Calculated properties

crystal, symmetry, system, expt., method, remark, top optical phonon [cm-1]
HfNi5, Cmmm, -1.5% biaxial strain in the (100) plane, -, DFT (PBEsol), without LO-TO splitting, 277
trigonal KLiPtF6, "P312, no. 149", -, -, DFT (r2SCAN), without LO-TO splitting, 593
half-Heusler MgPtSb, -, -, -, DFT (PBEsol), without LO-TO splitting, 240
trigonal ordered GaAs0.5Sb0.5, "P3m1, no. 156", under 2 GPa pressure, -, DFT (PBEsol), without LO-TO splitting, 263
tetragonal ordered Mg0.5Hg0.5Se, "P-4m2, no. 115", ε_biax = +3.6% in the (001) plane, -, DFT (r2SCAN), without LO-TO splitting, 275
tetragonal Ag2CuSbSe4, "I-42m, no. 121", -, -, DFT (PBEsol), without LO-TO splitting, 203
PbRuTeO6, P312, +1% biaxial strain in the (0001) plane, -, DFT (r2SCAN), without LO-TO splitting, 649
tetragonal Ti4RuAg, "P4/mmm, no. 123", -, -, hybrid DFT (HSE06), without LO-TO splitting, 350
tetragonal ScTiP2, "I41/amd, no. 141", -, -, DFT (PBEsol), without LO-TO splitting, 408
CsRbTe2, Pmc21, +1% biaxial strain in the (001) plane, -, DFT (PBEsol), without LO-TO splitting, 155
trigonal HfPt3S8, "P-3m1, no. 164", ε_biax = +1.5% in the (0001) plane, -, rVV10, without LO-TO splitting, 316
monoclinic InAl3P2Sb2, "C2, no. 5", -, -, DFT (r2SCAN), without LO-TO splitting, 421
AlGeP, P3m1, -, -, DFT (PBEsol), without LO-TO splitting, 432
K2PbGeBr6, R3, at 6 GPa, -, PET-MAD-S 1.6 (machine-learned potential), without LO-TO splitting, 207
rhombohedral InGa2B2As5, "R3m, no. 160", under 1.5 GPa pressure, -, DFT (r2SCAN), without LO-TO splitting, 632
Na2WO4, I-42m, -, "Na2WO4 (cubic spinel, Fd-3m): highest zone-centre phonon = 925 cm⁻¹ (powder, 300 K, Raman spectroscopy)", DFT (PBEsol), without LO-TO splitting, 923
Zr4CN3, Cmmm, -, -, DFT (PBEsol), without LO-TO splitting, 611
trigonal SrMgPCl, "P3m1, no. 156", -, -, DFT (PBEsol), without LO-TO splitting, 307
monoclinic TaMnTe4, "P2/m, no. 10", -, -, r2SCAN+rVV10, without LO-TO splitting, 218
trigonal TiMo3Si2C6, "P3m1, no. 156", +0.75% [0001] uniaxial strain, -, DFT (PBEsol), without LO-TO splitting, 748
SiS2, Pna21, -0.75% biaxial strain in the (001) plane, "unstrained SiS2 (bulk chain structure of edge-sharing tetrahedra, Ibam): highest zone-centre phonon = 630 cm⁻¹ (Raman)", hybrid DFT (HSE06), without LO-TO splitting, 584
chalcopyrite-type CuPN2, -, -, -, DFT (PBEsol), without LO-TO splitting, 976
cubic NaAg3ZrTe4, "P-43m, no. 215", -, -, DFT (PBEsol), without LO-TO splitting, 238
hexagonal KLiTe, "P-6m2, no. 187", -, -, DFT (PBEsol), without LO-TO splitting, 355
orthorhombic ordered Rb0.5Li0.5Br, "Immm, no. 71", -0.75% [100] uniaxial strain, -, DFT (PBEsol), without LO-TO splitting, 373
MgSeO4, I-4, -0.75% biaxial strain in the (001) plane, -, DFT (r2SCAN), without LO-TO splitting, 914
monoclinic niobium diarsenide, "C2/m, no. 12", -, "highest zone-centre phonon = 300 cm⁻¹ (monoclinic, single crystal, 10 K, polarized Raman scattering)", DFT (r2SCAN), without LO-TO splitting, 289
MgCd2Se3, Cmc21, +2% biaxial strain in the (001) plane, -, hybrid DFT (HSE06), without LO-TO splitting, 266
hexagonal NaBrF2, "P63/mmc, no. 194", under 8 GPa pressure, -, PET-OMAD-S (machine-learned potential), without LO-TO splitting, 568
AuCd-type MoPt, -, -, -, DFT (PBEsol), without LO-TO splitting, 227
CsRbS2, Imm2, -, -, DFT (PBEsol), without LO-TO splitting, 483
MgZn5S4Se2, P3m1, -2% biaxial strain in the (0001) plane, -, DFT (r2SCAN), without LO-TO splitting, 403